Simulation summary

- SnHfO$_2$S [#123]: r2SCAN average volume per atom 17 A^3/atom
- V$_2$ReRu [#225]: PBE (remark: without LO-TO splitting) maximum zone-center phonon frequency (no LO-TO splitting) 241 cm⁻¹
- SnSi$_5$C$_6$ [#8], biaxially strained by +2.4% in the (001) plane, cell otherwise fixed: r2SCAN (remark: doubtful) m$_e$* 0.30 m0
- cubic barium zirconate, +1.5% shear, axes [001] and [110]: optB88-vdW m$_e$* 0.51 m0
- MgCdZn2O4 [P3m1], at 4 GPa: HSE06@PBE calculated minimum vertical band gap 2.062 eV
- YPb$_3$ [#221]: LDA isotropic shear modulus μ (Hill approximation) 14.22 GPa, isotropic Young's modulus in the Voigt–Reuss–Hill (VRH) scheme 39.64 GPa, C$_{11}$ 69.91 GPa, C$_{12}$ 58.21 GPa, C$_{44}$ 25.38 GPa, ν (Hill average) 0.394
- vacancy-ordered double perovskite cesium platinum iodide, biaxially strained by +2.4% in the (001) plane: SevenNet-l3i5+D3(BJ) (machine-learned potential) average volume per atom 41 A^3/atom [measured: unstrained Cs2PtI6 (Fm-3m): volume = 38.59 Å³/atom (diffraction)]
- TaNbO$_5$ [#10]: LDA (remark: doubtful) harmonic mean of the directional hole effective masses 5.254 m0
- ordered Ta$_{0.5}$Nb$_{0.5}$W [#12]: PET-OMat-S (machine-learned potential) (remark: without LO-TO splitting) maximum zone-center phonon frequency (no LO-TO splitting) 233 cm⁻¹
- InB$_5$P$_2$Sb$_4$ [#156]: MACE-MPA-0 (machine-learned potential) lowest q = 0 optical phonon frequency ν$_{opt}$ (minus sign if imaginary) 37.60 cm⁻¹
- Ti3Nb3C4 [P-3m1], at 10 GPa: PBEsol N(E) within ~0.2 eV of E$_F$ 0.399 states/eV per atom
- scandium nitride [#225], lattice parameters set to InN values: LDA polycrystalline longitudinal elastic wave velocity v$_l$ 8.456 km/s, polycrystalline shear wave velocity 5.489 km/s, Debye temperature Θ$_D$ from the average sound velocity 773.6 K [measured: unstrained ScN (Fm-3m): Debye temperature = 721 K]